First-principles data

| formula | space group | case | measured | theory | remark | result |
|---|---|---|---|---|---|---|
| TiO2:Mg (rutile, 1 Mg_Ti + 1 V_O in 8 f.u.) | - | most stable candidate in the search, (101) layer of P1 symmetry locked in plane to the IrO2 lattice, rutile prototype axes | - | r²SCAN+rVV10 | not checked against measurements; for one orientation of the dopants | length of lattice vector a 4.631 angstrom; lattice parameter b 4.474 angstrom; c 2.995 angstrom; formula unit volume Vfu 31.01 Å^3; greatest deviation of any interaxial angle from 90° 1.4 degrees |
| L12 Pb3La | Pm-3m | - | a = 4.89 Å (L1_2) | r2SCAN | - | length of lattice vector a 4.949 angstrom |
| rock salt AlN with Zn on 33.3% of the cation sites and Ta on 16.7% of the cation sites | - | stress-free, one quasi-random Al24Zn16Ta8N48 cell | - | r2SCAN | not checked against measurements | unit-cell dimension a 4.227 angstrom |
| wurtzite Al0.75Sc0.25N with 8.33% Ga on the cation sublattice | - | (0001) epitaxial film, +3% biaxial strain, alloy modeled by one Al32Sc12Ga4N48 SQS | - | r2SCAN | not checked against measurements | unit-cell dimension a 3.324 angstrom; lattice parameter c 4.877 angstrom |
| HfSb2 | P4/nmm | - | - | r2SCAN | - | length of lattice vector a 4.121 angstrom; c 8.556 angstrom |
| rock-salt MgO with 4 Ca for Mg in 16 formula units | - | one quasi-random cell, stress-free, space group P1, pseudocubic axes a ≤ b ≤ c | - | r²SCAN+rVV10 | not checked against measurements | length of lattice vector a 4.347 angstrom; lattice parameter b 4.348 angstrom; c 4.382 angstrom; formula unit volume Vfu 20.71 Å^3; greatest deviation of any interaxial angle from 90° 0.3 degrees |
| planar-constrained hexagonal h-Al0.75Sc0.25N with 16.7% of the cations replaced by Ga | - | epitaxially strained to the (0001) plane of the wurtzite phase at -2% biaxial strain, single Al28Sc12Ga8N48 SQS | - | r2SCAN | not checked against measurements | unit-cell dimension a 3.167 angstrom; lattice parameter c 4.729 angstrom |
| perovskite-structured SrTiO3 | - | (111) film clamped to the lattice of SrIrO3, space group Cc, pseudocubic axes a ≤ b ≤ c | - | r²SCAN+rVV10 | not checked against measurements | length of lattice vector a 3.913 angstrom; lattice parameter b 3.916 angstrom; c 3.916 angstrom; formula unit volume Vfu 59.99 Å^3; average inter-octahedral bond angle at the shared anions 173.0 degrees; greatest deviation of any interaxial angle from 90° 0.6 degrees |
| rock salt Al0.75Sc0.25N with Lu on 2.08% of the cation sites | - | stress-free, one quasi-random Al35Sc12LuN48 cell | - | PBEsol | not checked against measurements | unit-cell dimension a 4.189 angstrom |
| anatase TiO2 supercell of 12 formula units with 2 Ti replaced by B and 1 O vacancy | - | lowest-energy config. found, stress σ = 0, s.g. P1, ideal anatase axes a ≤ b | - | PBEsol | not checked against measurements | length of lattice vector a 3.782 angstrom; lattice parameter b 3.796 angstrom; c 9.564 angstrom; formula unit volume Vfu 34.31 Å^3; greatest deviation of any interaxial angle from 90° 1.4 degrees |
| wurtzite GaN with 33.3% Yb on the cation sublattice | - | fully relaxed, single Ga32Yb16N48 SQS | - | PBEsol | not checked against measurements | unit-cell dimension a 3.372 angstrom; lattice parameter c 5.270 angstrom |
| vacancy-compensated Y-doped Pca2₁ Hf0.5Zr0.5O2, Y on 12.5% of cation sites and vacancies on 3.12% of O sites | - | (111) epitaxial film, -2% biaxial strain, alloy modeled by one Hf14Zr14Y4O62 SQS | - | PBEsol | not checked against measurements | unit-cell dimension a 5.198 angstrom; lattice constant b 5.048 angstrom; lattice parameter c 5.105 angstrom |
| SnPdMgLi | F-43m | - | a = 6.42 Å (diffraction) | RPBE | - | length of lattice vector a 6.584 angstrom |
| wurtzite AlN with 25% B on the cation sublattice | - | fully relaxed, single Al36B12N48 SQS | - | r²SCAN+rVV10 | not checked against measurements | unit-cell dimension a 2.973 angstrom; lattice parameter c 4.800 angstrom |
| planar-constrained hexagonal h-Al0.67Sc0.33N with 12.5% of the cations replaced by Gd | - | fully relaxed, single Al26Sc16Gd6N48 SQS | - | r2SCAN | not checked against measurements | unit-cell dimension a 3.522 angstrom; lattice parameter c 4.461 angstrom |
| Hf0.5Zr0.5O2 (polar orthorhombic, Pca2_1) co-doped with Al on 6.25% and Ga on 6.25% of cation sites, with charge-compensating vacancies on 3.12% of the O sublattice | - | fully relaxed, single Hf14Zr14Al2Ga2O62 SQS | - | r2SCAN | not checked against measurements; the polar phase is strongly distorted | unit-cell dimension a 5.270 angstrom; lattice constant b 5.019 angstrom; lattice parameter c 5.066 angstrom |
| Ge-doped rutile TiO2 (1 Ge replacing Ti in 8 formula units) | - | fully strained (101) epi film on RuO2, SG P-1, ideal rutile a, b, c axes | - | LDA | not checked against measurements | length of lattice vector a 4.566 angstrom; lattice parameter b 4.430 angstrom; c 2.925 angstrom; formula unit volume Vfu 29.58 Å^3; greatest deviation of any interaxial angle from 90° 0.6 degrees |
| cation-codoped polar orthorhombic ZrO2 containing Ca (3.12% of cation sites) and Nb (6.25% of cation sites) | - | fully relaxed, single Zr29Nb2CaO64 SQS | - | HSE06 | not checked against measurements | unit-cell dimension a 5.271 angstrom; lattice constant b 5.053 angstrom; lattice parameter c 5.084 angstrom |
| anatase TiO2 with 1 B for Ti and 1 F for O in 8 formula units | - | lowest arrangement found, stress-free, space group P1, the ideal anatase cell's axes a ≤ b | - | r²SCAN+rVV10 | not checked against measurements | length of lattice vector a 3.776 angstrom; lattice parameter b 3.790 angstrom; c 9.421 angstrom; formula unit volume Vfu 33.69 Å^3; greatest deviation of any interaxial angle from 90° 1.6 degrees |
| Li2PdIn | F-43m | - | - | PBEsol | - | length of lattice vector a 6.311 angstrom |
| AlB2-type ScB2 | - | - | a = 3.146, c = 3.518 Å (hexagonal) | PBEsol | - | length of lattice vector a 3.1253 angstrom; c 3.4863 angstrom |
| wurtzite GaN:Sc with 16.7% cation substitution and Sc columns running along the c axis | - | σ = 0, Ga40Sc8N48 supercell | - | r2SCAN | - | unit-cell dimension a 3.244 angstrom; lattice parameter c 5.199 angstrom |
| SrHg2In2 | I4/mmm | - | - | r2SCAN | - | length of lattice vector a 4.601 angstrom; c 12.865 angstrom |
| (Zn, Si)-codoped GaN in the rocksalt structure (16.7% and 16.7% of cation sites, respectively) | - | fully relaxed, single Ga32Zn8Si8N48 SQS | - | r2SCAN | not checked against measurements | unit-cell dimension a 4.199 angstrom |